Calculated properties

r2SCAN gives YNbO4 (Cmmm, No. 65) (at 3 GPa) a mean atomic volume of 13.0 Å^3/atom. When YNbO4 (C2/c) at ambient pressure is measured, the volume is 12.36 Å³/atom (diffraction). LDA predicts that Cd6B2C3O3 (Pmm2, No. 25) has a mean atomic volume of 14.0 Å^3/atom. PBEsol predicts that YTaO4 (P-4m2) (at 3 GPa) has a mean atomic volume of 11.1 Å^3/atom. Experiment gives YTaO4 (P2/c) at ambient pressure a volume of 12.21 Å³/atom (diffraction). MACE-MPA-0+D3(BJ) (machine-learned potential) predicts that Pb3HfTi2O9 (Cm, No. 8) has a mean atomic volume of 13.3 Å^3/atom. rev-vdW-DF2 predicts that SnNb2S6 (P-3m1, No. 164) has a mean atomic volume of 20.4 Å^3/atom. MACE-MPA-0 (machine-learned potential) gives YScH6O6 (P-6, No. 174) a mean atomic volume of 8.4 Å^3/atom. MACE-MPA-0 (machine-learned potential) gives K2SbNbO6 (Fm-3m, No. 225) a mean atomic volume of 13.1 Å^3/atom. PBE+D3(BJ) gives Al2Te3 (P-3m1, No. 164) (-1.2% uniaxial strain along [11-20]) a mean atomic volume of 26.5 Å^3/atom. PET-OMat-S (machine-learned potential) predicts that hcp Zr (-3% biaxial strain in the (10-10) plane) has a mean atomic volume of 22.7 Å^3/atom. Experimentally, unstrained Zr (P63/mmc) has a volume of 23.28 Å³/atom (diffraction). PBEsol gives MgTe (Fm-3m, No. 225) (+1% biaxial strain in the (001) plane) a mean atomic volume of 26.1 Å^3/atom. Measurements on unstrained MgTe (P63mc) find a volume of 32.42 Å³/atom (diffraction). PBE gives HoMnAl4 (Cmcm, No. 63) a mean atomic volume of 17.8 Å^3/atom. rev-vdW-DF2 predicts that SnMoS4 (P2/m) has a mean atomic volume of 20.6 Å^3/atom. r2SCAN gives L10 NiFe (P4/mmm, No. 123) a mean atomic volume of 11.1 Å^3/atom. Experiment gives NiFe (P4/mmm) a volume of 11.49 Å³/atom (diffraction). EAM (force field) predicts that Al2Mo (P-3m1) (remark: doubtful) has a mean atomic volume of 17.7 Å^3/atom. LAK predicts that Pb3Ge2Si (P3m1, No. 156) has a mean atomic volume of 33.8 Å^3/atom. PET-MAD-S 1.6 (machine-learned potential) predicts that HgZn2S3 (P3m1) (+0.5% biaxial strain in the (0001) plane) has a mean atomic volume of 21.7 Å^3/atom. MACE-MPA-0 (machine-learned potential) gives ordered NiGe0.125Si0.875 (Pm, No. 6) (-2% biaxial strain in the (100) plane) a mean atomic volume of 12.1 Å^3/atom. PBE predicts that Ba2MnPAs (Cmc21) has a mean atomic volume of 30.3 Å^3/atom. PBEsol predicts that alpha-GeS (Pnma) (at 2 GPa) has a mean atomic volume of 18.7 Å^3/atom. Measurements on GeS (Pnma) at ambient pressure find a volume of 20.48 Å³/atom (diffraction). PET-OMAD-S (machine-learned potential) gives PbSnCdS3 (I4mm, No. 107) a mean atomic volume of 23.3 Å^3/atom. MACE-MPA-0 (machine-learned potential) predicts that In2Cu (P4/mmm, No. 123) (at 20 GPa) has a mean atomic volume of 18.3 Å^3/atom. PET-OMat-S+D3(BJ) (machine-learned potential) predicts that ordered Hf0.5Zr0.5O2 (P-4m2, No. 115) (-0.8% uniaxial strain along [110]) has a mean atomic volume of 11.1 Å^3/atom. PBE predicts that marcasite-type OsP2 (Pnnm, No. 58) (-0.8% uniaxial strain along [010]) has a mean atomic volume of 14.9 Å^3/atom. As measured, unstrained OsP2 (Pnnm) has a volume of 14.64 Å³/atom (diffraction). PBEsol predicts that Co5Ni2SiGe3 (P-6m2) (at 6 GPa) has a mean atomic volume of 11.3 Å^3/atom.